Task: estimate the r2SCAN result for Sn₂Ti₅ (C2/m, no. 12).
Answer: net magnetic moment μ 0.00 μB per atom

Q: What does r²SCAN+rVV10 give for Bi₄Sb₂S₉ (C2/c, no. 15)?
A: The hydrogenic donor binding energy is 4.7 meV, the aB* of a hydrogen-like donor is 44.6 angstrom and the static relative permittivity εr screening a point charge is 33.4.

Q: What does r²SCAN+rVV10 give for a (001)-oriented Ge₃TeSe₂ surface (C2/m, no. 12)?
A: The surface energy γ is 0.14 J m-2.

Task: estimate the r2SCAN result for NiAs-type TiSb (P63/mmc).
Answer: ΔHf -0.57 eV per atom
In the lab, TiSb (P63/mmc) shows a formation enthalpy of -126.6 kJ/mol (powder, 298 K, high-temperature direct synthesis calorimetry).

Q: What does r²SCAN+rVV10 give for CsSbTe₂ (R-3m, no. 166)?
A: The D_calc is 5.45 g/cm³, the E_hull (compound itself excluded from the hull) is 22 meV per atom and the E_coh is 2.77 eV per atom.

Task: estimate the r2SCAN result for BaMg9Ag2 (I41/amd).
Answer: net magnetic moment μ 0.00 μB per atom

Task: estimate the r²SCAN+rVV10 result for CrNi₂Te₃ (P2₁/m, no. 11).
Answer: exfoliation energy (E_exf) 24.9 meV Å⁻²

Task: estimate the r²SCAN+rVV10 result for InZnAgTe₃ (C222₁, no. 20).
Answer: mean atomic volume 31.6 Å3/atom

Task: estimate the HSE06+D3 result for ZnCu₂GeTe₃Se (Cm, no. 8).
Answer: calculated minimum direct energy gap 0.71 eV, calculated band gap with SOC 0.37 eV, D_calc 6.10 g/cm³ and E_hull (compound itself excluded from the hull) 26 meV per atom

Task: estimate the r2SCAN result for CuMg₂Li₂ (R-3m, no. 166).
Answer: mean atomic volume 17.3 Å3/atom

Task: estimate the HSE06 result for MgZnO2 (R-3m).
Answer: calculated energy gap 4.53 eV
In the lab, MgZnO2 (alloy, P63mc) shows a band gap of 4.5 eV (film).

Q: What does the study of a defect (r²SCAN+rVV10, against HSE06's band edges) give for interstitial P in In3GaSb4 (P-43m)?
A: The defect formation energy at mid-gap under the most favorable growth conditions is 2.61 eV and the interstitial formation energy at mid-gap (elemental reference) is 1.99 eV.

Task: estimate the r²SCAN+rVV10 result for Sc₃SbSe₂ (P-3m1, no. 164).
Answer: D_calc 5.28 g/cm³, E_hull (compound itself excluded from the hull) 36 meV per atom, E_coh 5.07 eV per atom and electronic density of states at the Fermi level N(EF) 0.50 per eV per atom

Q: What does r2SCAN give for GaSrAs (Pnma, no. 62)?
A: The net magnetic moment μ is 0.00 μB per atom.

Q: What does r2SCAN give for the (100) surface of DyNiSi2 (Cmcm) (no spin)?
A: The surface energy γ is 1.69 J m-2.

Task: estimate the r2SCAN result for a (11-2)-oriented MgCu₂SiSeS₃ surface (Cm, no. 8).
Answer: surface energy γ 0.59 J m-2